Computed values

GGA-PBEsol gives a (1 0 5) slab of TaV3C (space group Pnma, No. 62) a workfunction of 4.4 eV.
r²SCAN gives a (1 1 0) slab of BiBe26Se27 (space group F-43m, No. 216) a workfunction of 4.8 eV.
r²SCAN predicts that a (1 1 0) slab of Pd5Si (space group C2/m, No. 12) has a workfunction of 5.0 eV.
In experiments on Th (Fm-3m), the work function is 3.41 eV. r²SCAN predicts that a (1 1 0) slab of fcc Th has a workfunction of 3.1 eV.
r²SCAN+rVV10 predicts that a (21-32) slab of BaAl5 (space group P6/mmm, No. 191) has a workfunction of 3.5 eV.
GGA-PBEsol gives a (1 0 1) slab of ZrNiGe2 (space group P4/nmm, No. 129) (non-spin-polarized) a workfunction of 4.8 eV.
r²SCAN gives a (1 5 0) slab of MoBe (space group Cmcm, No. 63) a workfunction of 4.6 eV.
r²SCAN predicts that a (2 1 1) slab of ZrNiIr (space group Imma, No. 74) (non-spin-polarized) has a workfunction of 4.1 eV.
r²SCAN gives the (110) surface of Ta3In (space group P4/mmm) a workfunction of 4.8 eV.
r²SCAN gives the (015) surface of Hf3Ni4Ge4 (space group Immm) (no spin) a workfunction of 4.2 eV.
r²SCAN gives a (3 1 2) slab of Ta2Ga (space group I4/mcm, No. 140) a workfunction of 4.3 eV.
r²SCAN predicts that a (01-18) slab of Hf4PdC3 (space group R-3m, No. 166) has a workfunction of 3.7 eV.
r²SCAN gives a (2 2 1) slab of TiZn2Ge (space group P4/mmm, No. 123) a workfunction of 4.2 eV.
r²SCAN predicts that a (1 1 1) slab of cubic Laves phase HfW2 has a workfunction of 3.1 eV.
r²SCAN predicts that a (0 0 1) slab of VFeAs2 (space group Pbcn, No. 60) has a workfunction of 4.9 eV.
r²SCAN gives a (1 3 0) slab of Gd3InSi (space group Cmmm, No. 65) a workfunction of 3.0 eV.
r²SCAN gives a (1 0 0) slab of Zr3AsTe3 (space group P21/m, No. 11) a workfunction of 4.4 eV.
r²SCAN gives a (11-23) slab of Ca2Pd3Cu (space group R-3m, No. 166) a workfunction of 3.4 eV.
Experimentally, LaTe3 (Cmcm) has a work function of 4.7 eV (film, 20 nm, (010) face, Kelvin probe force microscopy immediately after exfoliation). r²SCAN+rVV10 predicts that a (0 1 0) slab of LaTe3 (space group Cmcm, No. 63) has a workfunction of 5.2 eV.
r²SCAN predicts that a (10-10) slab of Mg2IrAl3 (space group P63/mmc, No. 194) has a workfunction of 3.8 eV.
r²SCAN gives the (103) surface of DyIr2Si2 (space group I4/mmm) a workfunction of 4.4 eV.
GGA-PBEsol predicts that a (0 0 1) slab of Ba2PtSb2 (space group C2/m, No. 12) has a workfunction of 3.0 eV.
GGA-PBEsol predicts that the (010) surface of CaRhBi (space group Pnma) has a workfunction of 3.6 eV.
r²SCAN gives a (1 0 3) slab of SmNi2Sb2 (space group P4/nmm, No. 129) (non-spin-polarized) a workfunction of 4.2 eV.